Computed values

MgCu2SiS4 (I-42m, No. 121), +2.25% (001) biaxial strain by r²SCAN+D3(BJ) -> volume 19 A^3/atom [observed: unstrained MgCu2SiS4 (Pmn21): volume = 18.83 Å³/atom (293 K, diffraction)]